{"compound": "hexagonal WTe₂", "space_group": "P6̄m2", "system": "2D sheet, 3-layer-thick film", "method": "HSE06", "VBM depth below vacuum [eV]": 4.94}
{"compound": "hexagonal Fe₂Ga₂S₅", "space_group": "P6₃/mmc", "system": "2D sheet, 2-layer-thick film", "method": "LDA", "remark": "not the ground state", "spin polarisation of the electronic states near the Fermi level [%]": -68.41, "highest spin moment of any atom [μB]": 3.158}
{"compound": "monoclinic NbTe₄", "space_group": "C2/c", "system": "Bi_Nb, sublattice concentration 1/6", "method": "PBEsol", "unit-cell parameter a [angstrom]": 9.188, "lattice parameter b [angstrom]": 9.217, "lattice parameter c [angstrom]": 6.974, "⟨d⟩ from the doped site to its 8 NNs [angstrom]": 3.133, "change in average atomic volume [%]": 3.085}
{"compound": "triclinic KNa₂Pb₂Cl₈", "space_group": "P1̄", "method": "PET-MAD-S 1.6 (machine-learned potential)", "formation enthalpy [eV atom⁻¹]": -1.58}
{"compound": "cubic Nb₆FeRh", "space_group": "Pm3̄", "method": "r2SCAN", "unit-cell parameter a [angstrom]": 5.104}
{"compound": "monoclinic LaPd₂F₈", "space_group": "C2/m", "method": "PBEsol+DMFT", "maximum dynamically screened moment of a d shell in the paramagnetic state [μB]": 0.469, "maximum short-time (τ = 0) d-shell moment [μB]": 1.019}
{"compound": "triclinic Rh₃Ga₅", "space_group": "P1̄", "system": "Al_Ga (site 2 of 5), sublattice concentration 1/20", "method": "mTASK", "DOS within ~0.4 eV of EF [states/eV per atom]": 0.238}
{"compound": "cubic ScPtAgZn(110)", "space_group": "F4̄3m", "system": "t_film = 4.5 Å", "method": "MACE-MPA-0 (machine-learned potential)", "specific surface energy [J m-2]": 0.88}
{"compound": "orthorhombic NaC", "space_group": "Immm", "method": "SevenNet-0 (machine-learned potential)", "atomic volume [Å³ per atom]": 18.1, "measured": "volume 18.05 Å³/atom (diffraction)"}
{"compound": "tetragonal Rb₂ZrBrCl₅", "space_group": "I4mm", "method": "HSE06", "mixing energy relative to Rb₂ZrBr₆ and Rb₂ZrCl₆ in the Fm3̄m structure [meV/atom]": 1.570}
{"compound": "tetragonal Ba₅Bi₂O₂", "space_group": "P4/mmm", "system": "neutral V_O, 36-site supercell", "method": "DD-r2SCANH", "highest spin moment of any atom [μB]": 0.024}
{"compound": "monoclinic ordered Sn₀.₂₅Si₀.₇₅", "space_group": "C2/m", "system": "Ga_Sn, Ga doping level: 12.5%", "method": "r2SCAN+rVV10", "DOS within ~0.4 eV of EF [states/eV per atom]": 0.120}
{"compound": "L12-ordered Au₃Cu", "system": "Cd_Au, sublattice concentration 1/24", "method": "HSE06", "substitutional energy [eV]": -0.33}
{"compound": "monoclinic PtCuAl₄(001)", "space_group": "C2/m", "system": "t_film = 21.1 Å", "method": "HSE06", "theoretical band gap [eV]": 0.00}
{"compound": "monoclinic In₄AlGaAs₄Sb₂", "space_group": "C2/m", "method": "r2SCAN", "atomic volume [Å³ per atom]": 23.2}
{"compound": "rhombohedral Sr₂NiGe", "space_group": "R3m", "system": "neutral V_Sr (site 1 of 2), 28-site supercell, all Δμ = 0 relative to the elemental phases", "method": "optPBE-vdW", "remark": "doubtful: it includes the strain energy of another functional's geometry", "energy of formation [eV]": 2.04}